Co28Ni [I-43m] by r2SCAN -> elongation of the equilibrium shape 1, flatness of the equilibrium shape 1, mean surface energy of the equilibrium shape 2.49 J/m², formation energy of a 5 nm particle 0.252 eV per atom, sphericity of the equilibrium shape 0.98
LaNiIrAs2 [No. 129] by r2SCAN -> volume 17.6 Å³/atom
InTe [No. 12] by r2SCAN+rVV10 -> density 5.66 g/cm³, energy above competing phases 5 meV/atom, cohesive energy 2.99 eV/atom [lab value: InTe (tetragonal, I4/mcm): density 6.29 g/cm³]
Ba2P2S6(0001) surface [No. 164] by r2SCAN+rVV10 -> ionization potential 5.54 eV
LiGdSe2 [No. 166] by r2SCAN+rVV10 -> volume 23.3 Å³/atom
MgCdAuI5 [No. 12] by r2SCANh -> volume 38.3 Å³/atom
Li2Cu2SiTe3Se [No. 62] by r2SCAN -> volume 23.6 Å³/atom
CeSiO4 [No. 141] by r2SCAN -> bulk modulus 168 GPa [lab value: bulk modulus 171 GPa (zircon, powder, 300 K, high-pressure synchrotron XRD)]
Ag2CdSnSe2S2(011) surface [No. 4] by r2SCAN+rVV10 -> surface energy 0.45 J/m2
Sc3Hf7C9 [No. 166] by r2SCAN -> formation energy -0.91 eV/atom
NiPtAl [No. 189] by r2SCAN -> magnetic moment 0.00 μB/atom
RbLiBa2Th4CO3F12 [Cmme] by r2SCAN+rVV10 -> bulk modulus 97 GPa
cubic perovskite SrFeO3 by r2SCAN+U -> largest atomic moment 3.50 μB, magnetisation 0.82 T, size of the spin polarisation at Fermi level 97 %, lead of parallel spins over the best other order 28 meV per magnetic atom [lab value: ordered moment 2.7 μB (cubic perovskite, for Fe, spiral order, near-stoichiometric oxygen), saturation moment per atom 0.7 μB (in a saturating field, 4 K, pulsed-field magnetization along [111])]
NdCoSi [No. 198] by r2SCAN+rVV10 -> elongation of the equilibrium shape 1, flatness of the equilibrium shape 1, mean surface energy of the equilibrium shape 1.76 J/m², formation energy of a 5 nm particle -0.314 eV per atom, sphericity of the equilibrium shape 0.97
La2BC(20-1) surface [No. 12] by r2SCAN -> work function 3.06 eV
ordered Ga0.2Al0.8Sb [No. 36] by r2SCAN+rVV10 -> volume 29.0 Å³/atom
beta-Ta(201) surface [No. 136] by r2SCAN -> surface energy 2.83 J/m2 [lab value: Ta (bcc, Im-3m): mean surface energy 2.8 J/m²]
LaPt3 [No. 221] by r2SCAN -> density 16.07 g/cm³, cohesive energy 6.13 eV/atom, states at Fermi level 0.584 per eV per atom
Ag2ZnBe3Al2Te8 [P1] by r2SCAN+rVV10 -> bulk modulus 54 GPa
Cu3Nb2O8 [No. 2] by r2SCAN -> bulk modulus 118 GPa
Sr2(CN2)F2 [No. 164] by HSE06 -> calculated least direct gap 5.05 eV
Zr3Fe [I-42m] by PBEsol -> formation energy -0.11 eV/atom
Co7Si18 [No. 12] by r2SCAN -> volume 13.1 Å³/atom
cubic perovskite LiBaF3 by r2SCAN -> volume 12.6 Å³/atom
Li2AgI3 [No. 36] by r2SCAN+rVV10 -> density 4.25 g/cm³, cohesive energy 2.79 eV/atom
Al12C3N8 [R3m], neutral N vacancy, N-rich by r2SCAN -> formation energy 4.54 eV
Y3ZrPt12 [No. 123], helium interstitial defect by r2SCAN (remark: in a cell of 32 atoms) -> binding energy of one added He atom -3.78 eV, volume that one added He atom takes up 8.4 Å³
AgCd3O4 [No. 221] by r2SCAN -> magnetic moment 0.00 μB/atom
sodalite-type Ca4Al6O13 by HSEsol -> formation energy -3.19 eV/atom
BiAs [No. 62] by r2SCAN+rVV10 -> bulk modulus 32 GPa
Pt5Cu [I4/mmm] by PBEsol -> shear modulus 81 GPa, Young's modulus 222 GPa
(As4S5)(S8)3 [No. 1], phosphorus-for-sulfur substitution by the study of a defect (r2SCAN+rVV10, along one configuration coordinate) -> defect's Huang-Rhys factor 28.1, room-temperature width of the acceptor's emission band 0.37 eV